Calculated properties

CuMgNiCoSe₄ in No. 160 was studied in r2SCAN+rVV10, where its volume equals 17.6 Å³ per atom.

TiSbO₃(CO₂) in No. 8 was studied in r2SCAN+U+rVV10, where its volume equals 16.1 Å³ per atom.

HgZnO2 in R-3m was studied in DFT-r2SCAN, where its volume equals 13.4 Å³ per atom.

AgTiO₂ in No. 36 was studied in r2SCAN+U, where its volume equals 12.6 Å³ per atom.

SrRu₂O₄ in No. 11 was studied in DFT-r2SCAN, where its volume equals 12.9 Å³ per atom.

PIO₄ in No. 82 was studied in DFT-r2SCAN, where its volume equals 13.9 Å³ per atom.

TaB₆ in No. 164 was studied in DFT-r2SCAN, where its volume equals 8.2 Å³ per atom.

2H-niobium disulfide in No. 194 was studied in DFT-r2SCAN, where its volume equals 20.5 Å³ per atom.

GaGe₂Sb in No. 51 was studied in r2SCAN+rVV10, where its volume equals 25.7 Å³ per atom.

Te₃SeO₁₂ in No. 148 was studied in r2SCAN+rVV10, where its volume equals 10.8 Å³ per atom.

HgReO₃ in No. 201 was studied in r2SCAN+rVV10, where its volume equals 13.8 Å³ per atom.

Within r2SCAN+rVV10, GaCrMoTe4 in P-1 is found to have a volume of 29.2 Å³ per atom.

Within r2SCAN+rVV10, Mg₅P₂Te₂ in No. 55 is found to have a volume of 24.9 Å³ per atom.

Within r2SCAN+rVV10, TaPtTe₃ in No. 166 is found to have a volume of 25.9 Å³ per atom.

Within DFT-r2SCAN, Cu₃HfO₅ in No. 4 is found to have a volume of 10.7 Å³ per atom.

Within r2SCAN+rVV10, Ag₂ZnSnS₃ in No. 46 is found to have a volume of 21.0 Å³ per atom.

Fe3GaO6 in Cm was studied in r2SCAN+U, where its volume equals 11.0 Å³ per atom.

ZnCrF₄ in No. 13 was studied in r2SCAN+U, where its volume equals 12.0 Å³ per atom.

PtHfIrO6 in P21/c was studied in DFT-r2SCAN, where its volume equals 11.0 Å³ per atom.

ScMo₂N₃ in No. 8 was studied in DFT-r2SCAN, where its volume equals 10.4 Å³ per atom.

Experiment gives B2O3 (P3121) a volume of 9.05 Å³/atom (diffraction). Within DFT-r2SCAN, boron oxide (B₂O₃) in No. 9 is found to have a volume of 7.3 Å³ per atom.

Cs₂SrFe₁₂O₂₀ in No. 202 was studied in r2SCAN+U, where its volume equals 15.6 Å³ per atom.

zinc hydride (ZnH₂) in No. 122 was studied in DFT-r2SCAN, where its volume equals 12.0 Å³ per atom.

Within DFT-r2SCAN, Fe9Sn in I4/m is found to have a volume of 12.6 Å³ per atom.